DFT results

TaNbC₂ [P6̄m2, No. 187]; DFT (PBEsol); volume: 11.3 Å³ per atom
MoSTe [P6₃mc, No. 186]; r2SCAN+D3(BJ)-ATM+SOC; calculated band gap: 0.60 eV
Ga₂AlPAs₂ [Imm2, No. 44]; PBEsol+D3 (remark: doubtful: it includes the strain energy of another functional's geometry); formation energy: -0.37 eV per atom
WMoSe4 [P-3m1], +1.5% biaxial strain in the (0001) plane, other dimensions held; GFN1-xTB (tight binding); calculated band gap: 0.79 eV; vs experiment: Mo0.5W0.5Se2 (monolayer, P63/mmc): optical gap 1.63 eV (monolayer, 12 K, photoluminescence)
berndtite (SnS₂) [P3̄m1, No. 164], -1.6% biaxial strain in the (0001) plane; BLYP+D3(BJ); volume: 22.1 Å³ per atom
NiFe [P2/m]; DFT (PBE); volume: 11.3 Å³ per atom; vs experiment: NiFe (P4/mmm): volume 11.49 Å³/atom (diffraction)
tetragonal SrC₂ [I4/mmm, No. 139], +1% uniaxial strain along [001]; PET-OMat-S (machine-learned potential); lowest optical phonon at the zone centre (negative if imaginary): 174.8 cm⁻¹
Si₅Ge₂Sn₃ [R3m, No. 160]; DFT (LDA); calculated band gap: 0.00 eV